| Compound | Symmetry | Case | Theory | Result | observed |
|---|---|---|---|---|---|
| Ga2AlP3 | I-4m2 | -0.75% biaxial strain in the (001) plane | DFT-PBEsol | lattice parameter a 3.825 Å; cell length c 16.45 Å; D_calc 3.579 g cm⁻³; average nearest-neighbour interatomic distance 2.352 Å; shortest bond length from Ga to its first coordination sphere 2.350 Å; longest Ga–neighbour distance in the first coordination sphere 2.352 Å | - |
| ZrSi3O8 | P-4m2 | under biaxial strain of +1.5% in the (001) plane | DFT-PBEsol | lattice parameter a 5.559 Å; cell length c 7.837 Å; D_calc 2.081 g cm⁻³; average nearest-neighbour interatomic distance 1.649 Å; shortest bond length from O to its first coordination sphere 1.617 Å; longest O–neighbour distance in the first coordination sphere 1.634 Å | - |
| In4Se3S | - | sheet | DFT-r2SCAN | lattice parameter a 3.997 Å; lattice parameter b 6.919 Å; average nearest-neighbour interatomic distance 2.606 Å; vertical distance between the top and bottom atoms 5.373 Å; shortest bond length from S to its first coordination sphere 2.541 Å; longest S–neighbour distance in the first coordination sphere 2.550 Å | - |
| MoReS2Se2 | P3m1 | - | PBE+D3(BJ) | lattice parameter a 3.183 Å; cell length c 12.42 Å; D_calc 7.681 g cm⁻³; average nearest-neighbour interatomic distance 2.438 Å | - |
| Gd5CoTl3 | P63/mcm | - | PBE+U | lattice parameter a 9.450 Å; cell length c 6.480 Å | - |
| GaAl2PAs2 | I-4m2 | - | DFT-PBE | lattice parameter a 4.008 Å; cell length c 16.93 Å; D_calc 3.719 g cm⁻³; average nearest-neighbour interatomic distance 2.440 Å; shortest bond length from Ga to its first coordination sphere 2.476 Å; longest Ga–neighbour distance in the first coordination sphere 2.476 Å | - |
| NaLiTaNbO6 | C2 | - | DFT-PBE | lattice parameter a 5.179 Å; lattice parameter b 9.744 Å; cell length c 5.373 Å; D_calc 4.964 g cm⁻³; average nearest-neighbour interatomic distance 2.005 Å; interaxial angle β in the conventional cell 99.45 degrees | - |
| Mn4PtO5 | P2/m | - | PBE+U | lattice parameter a 4.958 Å; lattice parameter b 5.556 Å; cell length c 9.958 Å; interaxial angle β in the conventional cell 103.7 degrees | - |
| Sn3GeO4 | C2/m | [001] axis strained uniaxially by -1.5% | rev-vdW-DF2 | lattice parameter a 5.402 Å; lattice parameter b 5.389 Å; cell length c 18.66 Å; D_calc 6.023 g cm⁻³; average nearest-neighbour interatomic distance 2.136 Å; shortest bond length from Ge to its first coordination sphere 1.975 Å | - |
| HfNbTi2O8 | Pmmm | under biaxial strain of +2% in the (100) plane | DFT-PBE | lattice parameter a 3.034 Å; lattice parameter b 6.812 Å; cell length c 6.913 Å; D_calc 5.755 g cm⁻³; average nearest-neighbour interatomic distance 2.027 Å; shortest bond length from Hf to its first coordination sphere 2.054 Å | - |
| 2H-PbI2 | - | under biaxial strain of -2.25% in the (0001) plane | PBE+D3(BJ) | lattice parameter a 4.456 Å; cell length c 7.127 Å; D_calc 6.246 g cm⁻³; average nearest-neighbour interatomic distance 3.226 Å; shortest bond length from Pb to its first coordination sphere 3.226 Å; longest Pb–neighbour distance in the first coordination sphere 3.226 Å | unstrained PbI2 (P-3m1): a = 4.54 Å, density = 6.16 g/cm³ (specific gravity) |
| CoFe | Cmm2 | under biaxial strain of +4.5% in the (010) plane | DFT-PBEsol | lattice parameter a 2.909 Å; lattice parameter b 3.821 Å; cell length c 12.36 Å; D_calc 8.325 g cm⁻³; average nearest-neighbour interatomic distance 2.401 Å; shortest bond length from Co to its first coordination sphere 2.401 Å | unstrained CoFe (wairauite, Pm-3m): density = 8.2 g/cm³ |
| PtPdNi2Ge4 | Pm | [001] axis strained uniaxially by -1% | DFT-PBE | lattice parameter a 5.624 Å; lattice parameter b 3.622 Å; cell length c 6.005 Å; D_calc 9.630 g cm⁻³; average nearest-neighbour interatomic distance 2.443 Å; shortest bond length from Ni to its first coordination sphere 2.448 Å | - |
| HfZrS4 | P-3m1 | -1.2% biaxial strain in the (0001) plane | PBE+D3(BJ) | lattice parameter a 3.573 Å; cell length c 23.05 Å; D_calc 5.187 g cm⁻³; average nearest-neighbour interatomic distance 2.537 Å; shortest bond length from Zr to its first coordination sphere 2.544 Å; longest Zr–neighbour distance in the first coordination sphere 2.544 Å | - |
| WMoS2Te2 | P-6m2 | at 4 GPa | PBE+D3(BJ) | lattice parameter a 3.260 Å; cell length c 12.51 Å; D_calc 8.641 g cm⁻³; average nearest-neighbour interatomic distance 2.548 Å; shortest bond length from Mo to its first coordination sphere 2.669 Å; longest Mo–neighbour distance in the first coordination sphere 2.669 Å | - |
| Sr4Mg3CoF16 | Cm | - | PBE+U | lattice parameter a 18.64 Å; lattice parameter b 3.993 Å; cell length c 11.43 Å; interaxial angle β in the conventional cell 127.7 degrees | - |
| Sr2ZrSnO6 | I4/m | - | DFT-r2SCAN | lattice parameter a 5.742 Å; cell length c 8.277 Å; D_calc 5.855 g cm⁻³; average nearest-neighbour interatomic distance 2.174 Å; shortest bond length from Zr to its first coordination sphere 2.081 Å; longest Zr–neighbour distance in the first coordination sphere 2.086 Å | - |
| Mo4Mn2TlO17 | P-3m1 | - | PBE+U | lattice parameter a 5.465 Å; cell length c 14.38 Å | - |
| Sc2Ge2Te5 | P-3m1 | under biaxial strain of +2.4% in the (0001) plane | rev-vdW-DF2 | lattice parameter a 4.269 Å; cell length c 16.77 Å; D_calc 5.479 g cm⁻³; average nearest-neighbour interatomic distance 2.940 Å; shortest bond length from Sc to its first coordination sphere 2.861 Å; longest Sc–neighbour distance in the first coordination sphere 3.092 Å | - |
| Nb2TiVO8 | Pmmm | under biaxial strain of +1.5% in the (001) plane | DFT-PBEsol | lattice parameter a 2.996 Å; lattice parameter b 6.739 Å; cell length c 6.650 Å; D_calc 5.103 g cm⁻³; average nearest-neighbour interatomic distance 1.998 Å; shortest bond length from Ti to its first coordination sphere 2.013 Å | - |
| LiPdAl2 | Fm-3m | - | DFT-PBEsol | lattice parameter a 6.046 Å; D_calc 5.029 g cm⁻³; average nearest-neighbour interatomic distance 2.618 Å | a = 6.046 Å (diffraction) |
| Sb4SeTe5 | Cm | - | rev-vdW-DF2 | lattice parameter a 15.25 Å; lattice parameter b 4.242 Å; cell length c 9.804 Å; D_calc 6.331 g cm⁻³; average nearest-neighbour interatomic distance 2.861 Å; interaxial angle β in the conventional cell 95.21 degrees | - |
| In2GaAlAs4 | Pmm2 | +3.6% biaxial strain in the (010) plane | DFT-PBEsol | lattice parameter a 4.303 Å; lattice parameter b 4.073 Å; cell length c 12.19 Å; D_calc 4.866 g cm⁻³; average nearest-neighbour interatomic distance 2.560 Å; shortest bond length from Ga to its first coordination sphere 2.508 Å | - |
| WO2 | P3221 | at 9 gigapascals | DFT-PBE | lattice parameter a 4.755 Å; cell length c 5.262 Å; D_calc 10.43 g cm⁻³; average nearest-neighbour interatomic distance 1.887 Å; mean bond length between the W site and its 4 nearest neighbours 1.927 Å | WO2 (P21/c) at ambient pressure: density = 11.05 g/cm³ |
| LuNbSe4 | - | two-dimensional (2D) nanosheet | DFT-PBE | lattice parameter a 3.706 Å; lattice parameter b 6.632 Å; average nearest-neighbour interatomic distance 2.637 Å; vertical distance between the top and bottom atoms 3.218 Å; shortest bond length from Se to its first coordination sphere 2.593 Å; longest Se–neighbour distance in the first coordination sphere 2.791 Å | - |
| AlIn2GaN4 | Cm | - | DFT-PBE | lattice parameter a 12.37 Å; lattice parameter b 3.360 Å; cell length c 5.869 Å; D_calc 5.886 g cm⁻³; average nearest-neighbour interatomic distance 1.993 Å; interaxial angle β in the conventional cell 117.9 degrees | - |
| In5GaSe5S | P3m1 | [1-100] axis strained uniaxially by -1.5% | PBE+D3(BJ) | lattice parameter a 3.933 Å; cell length c 24.67 Å; D_calc 5.328 g cm⁻³; average nearest-neighbour interatomic distance 2.604 Å; shortest bond length from Se to its first coordination sphere 2.523 Å; longest Se–neighbour distance in the first coordination sphere 2.646 Å | - |
| GaAlO3 | R32 | R32 chemical order, 75% hetero-pairs | DFT-PBEsol | lattice parameter a 4.894 Å; cell length c 13.23 Å; D_calc 5.254 g cm⁻³; average nearest-neighbour interatomic distance 1.897 Å | - |
| CaOsO3 | I4/mcm | [110] axis strained uniaxially by +0.75% | DFT-PBE | lattice parameter a 5.627 Å; cell length c 7.637 Å; D_calc 7.644 g cm⁻³; average nearest-neighbour interatomic distance 2.067 Å; shortest bond length from Ca to its first coordination sphere 2.376 Å; longest Ca–neighbour distance in the first coordination sphere 2.377 Å | - |
| TlBi | Pm-3m | - | DFT-PBEsol | lattice parameter a 3.885 Å; D_calc 11.71 g cm⁻³; average nearest-neighbour interatomic distance 3.364 Å; shortest bond length from Bi to its first coordination sphere 3.364 Å; longest Bi–neighbour distance in the first coordination sphere 3.364 Å | a = 3.98 Å (CsCl type) |
| TbMn2S4 | Cccm | - | DFT-PBE | lattice parameter a 5.986 Å; lattice parameter b 9.600 Å; cell length c 9.811 Å | - |
| W2S3Se | - | two-dimensional (2D) nanosheet | DFT-PBE | lattice parameter a 3.219 Å; lattice parameter b 5.569 Å; average nearest-neighbour interatomic distance 2.438 Å; vertical distance between the top and bottom atoms 3.302 Å | - |